DFT results

PET-OMat-S (machine-learned potential) gives NiIr2La2 (Immm, #71) ((001)-plane biaxial strain: +3%) an average volume per atom of 22.0 A^3/atom.

r2SCAN predicts that ordered Sc0.75Al0.25N (Pm-3m, #221) (uniaxial [001] strain of -1.5%) has an average volume per atom of 10.7 A^3/atom.

SCAN predicts that 1T-PdSe2 (uniaxial [0001] strain of -2%) has an average volume per atom of 20.0 A^3/atom. When unstrained PdSe2 (Pbca) is measured, the volume is 21.20 Å³/atom (diffraction).

PBEsol gives LuZnRbBr6 (P312, #149) an average volume per atom of 34.9 A^3/atom.

r2SCAN gives Pt2PbSrBa2O6 (Cm, #8) an average volume per atom of 16.6 A^3/atom.

PET-OMat-S (machine-learned potential) predicts that Fe5Hf (F-43m, #216) (pressure: 5 GPa) has an average volume per atom of 12.5 A^3/atom.

rSCAN predicts that Al2BAs3 (I-4m2, #119) (pressure: 2 GPa) has an average volume per atom of 19.3 A^3/atom.

PET-MAD-S 1.6+D3(BJ) (machine-learned potential) predicts that HfSn2S5Se (Cm) has an average volume per atom of 23.3 A^3/atom.

LDA predicts that CdPb4STe4 (R-3m, #166) ((0001)-plane biaxial strain: -1.6%) has an average volume per atom of 29.6 A^3/atom.

PBEsol predicts that Cu2NiSc3 (P4/mmm, #123) has an average volume per atom of 16.1 A^3/atom.

r2SCAN predicts that Zn3AsBrCl2 (Pm, #6) has an average volume per atom of 25.6 A^3/atom.

PBEsol gives RbAgF6 (R-3m) (at 1.5 GPa) an average volume per atom of 15.4 A^3/atom.

TM predicts that Mg2La2Ag3AuAl2 (C2) has an average volume per atom of 22.0 A^3/atom.

PET-OMat-S (machine-learned potential) predicts that RhPtW (P4/nmm, #129) has an average volume per atom of 15.3 A^3/atom.

SevenNet-l3i5 (machine-learned potential) gives TeO2 (C2) an average volume per atom of 16.7 A^3/atom. As measured, TeO2 (P41212) has a volume of 14.70 Å³/atom (diffraction).

SevenNet-0 (machine-learned potential) gives Ag2AcBSe2S2 (C2, #5) an average volume per atom of 21.8 A^3/atom.

HSEsol predicts that Sn2Au2InAg (R3m, #160) has an average volume per atom of 22.5 A^3/atom.

LDA predicts that ZrGe (Cmcm, #63) ((001)-plane biaxial strain: -1.5%) has an average volume per atom of 17.6 A^3/atom.

rVV10 gives As2STeSe (P2/m, #10) an average volume per atom of 25.1 A^3/atom.

PET-OMAD-S (machine-learned potential) gives Ti4AgAl3 (Pmmm) an average volume per atom of 15.9 A^3/atom.

WC gives ordered Mg0.5Zn0.5Se (P3m1, #156) an average volume per atom of 25.0 A^3/atom.

PBEsol predicts that NbP2 (P6/mmm, #191) has an average volume per atom of 14.3 A^3/atom.

AM05 gives CuLaN (P4/nmm, #129) an average volume per atom of 16.5 A^3/atom.

HSE06 predicts that Al5P2As2Sb (R3m) (at 1.5 GPa) has an average volume per atom of 22.7 A^3/atom.

r2SCAN predicts that scheelite NbYO4 has an average volume per atom of 12.4 A^3/atom. When NbYO4 (C2/c) is measured, the volume is 12.22 Å³/atom (diffraction).

BEEF-vdW predicts that Ga2MgSe2Te2 (C2, #5) ((100)-plane biaxial strain: +1%) has an average volume per atom of 30.6 A^3/atom.

HISS gives Zn2Fe2OSe3 (C222, #21) an average volume per atom of 19.9 A^3/atom.

HSE06 gives chalcopyrite GaCuSe2 (I-42d, #122) an average volume per atom of 22.2 A^3/atom. In experiments on it, the volume is 21.76 Å³/atom (293 K, diffraction).

LDA predicts that delta-InNi has an average volume per atom of 14.3 A^3/atom.

PBEsol gives LuY3Mg2 (P4/mmm, #123) an average volume per atom of 27.5 A^3/atom.

r2SCAN gives GaIrSr2N (P4/mmm, #123) an average volume per atom of 22.3 A^3/atom.

r2SCAN+rVV10 gives ordered Cd0.75Hg0.25Te (Pmm2, #25) an average volume per atom of 34.6 A^3/atom.